According to r2SCAN, Ga2AlPTe3 (Cm) has a computed band gap of 0.00 eV. According to HSE12s+SOC, Ni5TlP (P4/mmm) has a computed band gap of 0.00 eV. According to LDA, B6As (R-3m) (+2.25% shear strain between [0001] and [11-20]) has a computed band gap of 2.48 eV. As measured, unstrained B6As (R-3m) has a band gap of 3.37 eV (294 K, photoluminescence). According to HSE06, ScAgS2 (P3m1) has a computed band gap of 2.62 eV. At the HSE06 level, Ga2Se2Te (I41md) (-1.5% equibiaxial strain in (001)) shows a computed band gap of 2.60 eV. At the mBEEF level, Rb3RhH6 (Fm-3m) shows a computed band gap of 3.66 eV. According to PBEsol+DMFT, MnBSi (P21/m) has a computed band gap of 0.00 eV. At the vdW-DF-C09 level, Sn2Pb2SeTe3 (P3m1) (remark: doubtful: the gap is so narrow that the bands may be crossed or inverted) shows a computed band gap of 0.09 eV. At the HSE06 level, ScPtCuSn (F-43m) shows a computed band gap of 0.00 eV. At the SCAN level, Fe6GaGe (P-6m2) (-3% equibiaxial strain in (0001)) shows a computed band gap of 0.00 eV. According to PBEsol+DMFT, Ni7Ge (P-6m2) (+3.6% biaxial strain parallel to (0001), zero out-of-plane strain) has a computed band gap of 0.00 eV. According to r2SCAN, Pb3HgTe4 (P4/mmm) (at 6 GPa) has a computed band gap of 0.00 eV.